| formula | space group | system | functional | result | measured |
|---|---|---|---|---|---|
| zirconium selenide ZrSe₅ | Cmcm, no. 63 | - | r²SCAN+D4 | net moment 0.00 μB per atom | - |
| thorium germanide Th₂Ge | I4/mcm, no. 140 | (110) face | r2SCAN | adsorption energy of whole H2O in r2SCAN -0.90 eV | - |
| magnesium titanium nitride Mg₄TiN₄ | Cmcm, no. 63 | - | evGW0 | calculated band gap 3.62 eV | - |
| Na3HoI6 | C2 | - | r²SCAN+rVV10 | shear modulus 8 GPa; Young's modulus 20 GPa | - |
| TaPd12In3 | P4/mmm | - | r2SCAN | net moment 0.00 μB per atom | - |
| V-Al compound V₂Al₃ | C2/m, no. 12 | - | r2SCAN | shear modulus 96 GPa; Young's modulus 234 GPa | - |
| Be1 Ge1 P2 | I4̄2d, no. 122 | - | HSE06 | calculated band gap 1.62 eV | - |
| Ac-Ni compound AcNi₂ | P6/mmm, no. 191 | - | r2SCAN | bulk modulus 84 GPa | - |
| barium lanthanum copper telluride BaLaCuTe₃ | Pnma, no. 62 | (101) face | the study of adsorption in HSE06+D4 (starting from r²SCAN+rVV10's structures) | adsorption energy of O by HSE06+D4 0.77 eV; adsorption energy of S by HSE06+D4 -0.64 eV; adsorption energy of O less that of S by HSE06+D4 1.408 eV | - |
| (010) Ag2 Hg1 S3 Se1 Si1 surface | Cm, no. 8 | - | the study of adsorption in HSE06+D4 (starting from r²SCAN's structures) | adsorption energy of CO by HSE06+D4 -0.47 eV | - |
| Ta4Nb2W3 | P-3m1 | - | r2SCAN | energy of formation -0.06 eV per atom | - |
| calcium cobalt rhodium oxide Ca₆Co₃RhO₁₂ | R3̄, no. 148 | - | r²SCAN+U | shear modulus 64 GPa; Young's modulus 164 GPa | - |
| zirconium molybdenum oxide ZrMoO₅ | C2/c, no. 15 | - | r2SCAN | energy of formation -2.71 eV per atom | - |
| α-CoV₂O₆ | C2/m, no. 12 | - | r²SCAN+U | volume 11.2 Å³ per atom | CoV2O6 (C2): volume = 11.12 Å³/atom (diffraction) |
| O8 Si2 V3 | Cmce, no. 64 | - | HSE06 | energy of formation -2.77 eV per atom | - |
| (112) C1 P1 Ru2 Y1 surface | Cmcm, no. 63 | - | r²SCAN+rVV10 | surface energy 1.86 J/m² | - |
| Ga2 Mg2 S3 Te2 | P3̄m1, no. 164 | - | HSE06 | calculated band gap 2.05 eV | - |
| gadolinium bismuth aluminum oxide Gd₁₁BiAl₂₀O₄₈ | F222, no. 22 | - | r2SCAN | calculated band gap 4.16 eV | - |
| SrSn2O3 | Pcca | Ga on Sn's site | the study of a defect in HSE06 (with r²SCAN+rVV10's lattice and size correction) | defect's donor level by HSE06, below the conduction-band bottom 1.67 eV; defect's acceptor level by HSE06, above the valence-band top 1.91 eV; defect's deepest level by HSE06, from the nearer band edge 1.10 eV | - |
| hafnium zirconium nitride Hf₄ZrN₄ | I4/m, no. 87 | - | r²SCAN+rVV10 | net moment 0.00 μB per atom | - |
| barite (BaSO₄) | - | - | HSE06 | net moment 0.00 μB per atom | - |
| K2 O3 Se1 | P3̄, no. 147 | - | r²SCAN+rVV10 | net moment 0.00 μB per atom | - |
| Zr-Mn-Fe compound Zr₂MnFe₃ | R3̄m, no. 166 | - | r2SCAN | surface energy of the lowest termination of the easiest face 1.74 J/m²; work function of the lowest termination of the easiest face 3.79 eV | - |
| Ca2Mn3O8 | C2/m | (110) surface | r²SCAN+U | surface energy 1.20 J/m² | - |